DFT-LDA run on WSiC₂ (P3m1, No. 156) (remark: doubtful: the average over energy may be far from the value at the Fermi level itself, and can even change the other way) finished: density of states within about 0.2 eV of the Fermi level = 0.335 states/eV per atom
DFT-LDA run on Cu₃Ga₂AlO₆ (C2/m, No. 12) finished: volume = 10.3 Å³/atom
r2SCAN meta-GGA run on ThCN (C2/m, No. 12), biaxially strained by +2% in the (100) plane finished: volume = 17.4 Å³/atom
r2SCAN meta-GGA run on FeCoPt (P3m1, No. 156), in the unit cell of FeCoNi finished: density of states within about 0.2 eV of the Fermi level = 0.863 states/eV per atom, mean Fermi velocity = 3.521 10⁵ m/s, spin polarisation near the Fermi level = -69.56 %, largest spin moment on one atom = 2.710 μB
DFT (PBEsol) run on Mg₂SnO₃ (P3̄m1, No. 164) finished: hole mass (harmonic mean over directions) = 0.981 m_e
PBE+D3(BJ) run on Ga₃P₂As (P3m1, No. 156), [112̄0], [0001] shear strain component = +3% finished: calculated band gap = 1.19 eV
MACE-MPA-0 (machine-learned potential) run on Hf₃Zr₂TiN₆ (Cm, No. 8) finished: volume = 11.6 Å³/atom
DFT (PBE) run on AlSb finished: bulk modulus = 49 GPa [measured: bulk modulus = 58 GPa (zincblende)]
MACE-MPA-0 (machine-learned potential) run on Co₃PdGeSi₃ (R3, No. 146) finished: bulk modulus = 198 GPa
HSE06@PBE run on LuF₃ (P3̄m1, No. 164), ε_[0001] = -1.2%, uniaxial finished: calculated band gap = 9.91 eV
DFT (PBE) run on t-ZrO₂, external pressure of 2 GPa finished: change in volume = -1.216 %
PET-MAD-S 1.6 (machine-learned potential) run on Sc₂InAl₂N₅ (R3̄m, No. 166), biaxially strained by -2.4% in the (112̄0) plane finished: energy relative to the unstrained cell = 19.35 meV/atom, mean in-plane stress, positive in tension = -13.06 GPa
rev-vdW-DF2 run on Sn₂OF₂ (C2/m, No. 12), biaxially strained by -1.6% in the (100) plane finished: volume = 18.3 Å³/atom [measured: unstrained Sn2OF2 (C2/m): volume = 18.87 Å³/atom (diffraction)]
DFT (PBEsol) run on ferruccite (NaBF₄), biaxially strained by +1% in the (100) plane finished: longest distance from F to its first shell of neighbours = 1.406 Å, strain normal to the (100) plane = -0.344 %
DFT-LDA run on bcc Co finished: density of states within about 0.2 eV of the Fermi level = 1.565 states/eV per atom, mean Fermi velocity = 2.963 10⁵ m/s, spin polarisation near the Fermi level = -81.31 %, largest spin moment on one atom = 1.724 μB [measured: Co (Im-3m): ordered moment = 1.7 μB (film, for Co)]
GW (G₀W₀@PBEsol) run on LiNbO2 (P63/mmc), +3% biaxial strain in the (0001) plane finished: calculated smallest direct gap = 2.207 eV